Calculated properties

[PBEsol] Co3PtN (cobalt platinum nitride) (Pm-3m, No. 221): net magnetic moment = 0.98 μB per atom
[r2SCAN+rVV10] intermetallic CoAu5 (Cmmm, No. 65) (remark: not the ground state): net magnetic moment = 0.33 μB per atom
[PBEsol] Zr2CrMnFe2 (C2/m): net magnetic moment = 0.42 μB per atom
[LDA] intermetallic ZrCoPtZn (F-43m, No. 216), in the unit cell of ZrCoNiZn: net magnetic moment = 0.07 μB per atom
[HISS] Ni2TaPO7 (Cm, No. 8) (remark: not the ground state): net magnetic moment = 0.36 μB per atom
[PBEsol] intermetallic PtNi5 (P-6m2, No. 187), (0001) in-plane biaxial strain of -1.5%: net magnetic moment = 0.59 μB per atom
[PBEsol+SOC] EuRhGa (P4/nmm): net magnetic moment = 2.33 μB per atom
[PBEsol+SOC] intermetallic Nb3Co2Ga3 (P-62m, No. 189): net magnetic moment = 0.21 μB per atom
[WC] VPd3 (Pm-3m), +2.4% biaxial strain in the (111) plane (remark: not the ground state): net magnetic moment = 0.32 μB per atom
[HISS] MnRhCoSi (manganese rhodium cobalt silicide) (F-43m, No. 216): net magnetic moment = 1.31 μB per atom
[PBEsol+SOC] intermetallic Zr2FeRh (P4/mmm, No. 123): net magnetic moment = 0.20 μB per atom
[WC] YCrF6 (yttrium chromium fluoride) (R-3, No. 148), (0001) in-plane biaxial strain of -4.5%: net magnetic moment = 0.38 μB per atom
[PBEsol] FeSn2 (Fmmm): net magnetic moment = 0.00 μB per atom
[r2SCAN] Pb3FeNb2O9 (lead iron niobium oxide) (P-3m1, No. 164), in the unit cell of Ba3FeNb2O9: net magnetic moment = 0.27 μB per atom
[MN15-L] ThCr2Si2-type LaCo2P2 (I4/mmm), at 2 GPa: net magnetic moment = 0.50 μB per atom [experiment: LaCo2P2 (I4/mmm): net moment = 0.184 μB/atom (at 2 K, from Arrott plots of the magnetisation, on a single crystal)]
[LAK] intermetallic RuTiAl (I4mm, No. 107), under +2.25% shear between [110] and [001]: net magnetic moment = 0.33 μB per atom